- SiO2 (Cc), (010) surface, 8.8 Å film: DFT (PBE) ionization potential 6.62 eV [measured: SiO2 (amorphous): ionisation energy = 9.4 eV]
- AuW3 (Fm-3m): DFT-LDA (remark: doubtful: it includes the strain energy of another functional's geometry) energy of mixing from W and Au in the Im-3m structure 524.0 meV/atom
- InSbTe3 (R3m), 2D slab, 1 ML: revPBE+D3(BJ) (remark: doubtful) ionization potential 5.11 eV
- SrNi2Ge2 (I4/mmm), (101) surface, 11.5 Å film: optB88-vdW work function 4.50 eV
- monoclinic InSe (C2/m), sheet, 1 layer: PBE+D3(BJ) electron affinity 3.70 eV [measured: InSe (layered, R3m): electron affinity = 4.45 eV (few layers)]
- AlIn2P2Sb (P-3m1): PET-MAD-S 1.6 (machine-learned potential) lowest optical phonon at the zone centre (negative if imaginary) 56.01 cm⁻¹
- Ge2Si (P3m1), neutral V_Ge defect (next to 1 Ge and 3 Si), germanium-rich, 24 atoms/cell: DFT (PBEsol) (remark: doubtful: it includes the strain energy of another functional's geometry) formation energy 2.53 eV
- MoTa3S6 (R3): DFT (PBEsol) lattice constant a 5.690 Å, lattice constant c 18.35 Å
- AuNa2 (I4/mcm), neutral C_i defect, simulation box of 24 atoms: DFT (PBEsol) largest shift of a host atom 0.417 Å
- cubic CdSe (F-43m): DFT (PBEsol) computed band gap 0.48 eV [measured: band gap = 1.7 eV (zincblende, 300 K)]
- RuAl, (110) film, about 12 Å thick, with Mg for the outermost Al: DFT (PBE) work function 3.89 eV
- C54-TiSi2, (100) surface, 4.8 Å thick film: DFT (PBE) (remark: doubtful: it includes the strain energy of another functional's geometry) surface energy 1.96 J/m2
- VTl2CS (P-6m2), (11-20) surface, 6.9 Å thick film: DFT (PBEsol) surface energy 0.30 J/m2
- Al4Li9 (P-1), (100) surface, 13.0 Å thick film: DFT-LDA work function 3.39 eV
- t-HfO2, (100) surface, 5.3 Å thick film: DFT-LDA electron affinity 2.46 eV [measured: HfO2 (phase not stated): electron affinity = 2.7 eV]
- Nb2TaNa3O9 (Amm2): DFT (PBE) formation energy -2.57 eV/atom
- Ga5PAs2Sb2 (R3m), (11-20) surface, 6.2 Å film: DFT (PBEsol) surface energy 0.62 J/m2
- Al4Zr3HfN8 (P-3m1): PET-OMat-S (machine-learned potential) elastic Debye temperature 716.0 K
- demicheleite-(Br) (BiSBr), I_S defect, sublattice concentration 1/8: r2SCAN+rVV10 computed widest gap near the Fermi level 2.056 eV, computed gap between filled and empty levels 0.000 eV [measured: undoped BiSBr (Pnma): optical gap = 1.96 eV (optical absorption)]
- GeO2 (I41/amd), (001) surface, 13.7 Å thick film: PBE+D3(BJ) work function 6.62 eV [measured: GeO2 (rutile, P42/mnm): work function = 5.5 eV]
- Fe2S3 (R-3c), (0001) surface, 6.9 Å thick film: r2SCAN+rVV10 (remark: doubtful) density of states within about 0.2 eV of the Fermi level 1.056 states/eV per atom
- ScBiSeTe2, neutral V_Te defect (next to 1 Bi and 2 Sc) in a sheet, simulation box of 20 atoms: DFT (PBEsol) (remark: doubtful) electron affinity 4.74 eV
- VScSi4 (F222), (110) surface, 4.1 Å thick film: DFT (PBE) density of states within about 0.2 eV of the Fermi level 0.546 states/eV per atom
- WTa (Cmmm): r2SCAN meta-GGA density of states within about 0.4 eV of the Fermi level 0.720 states/eV per atom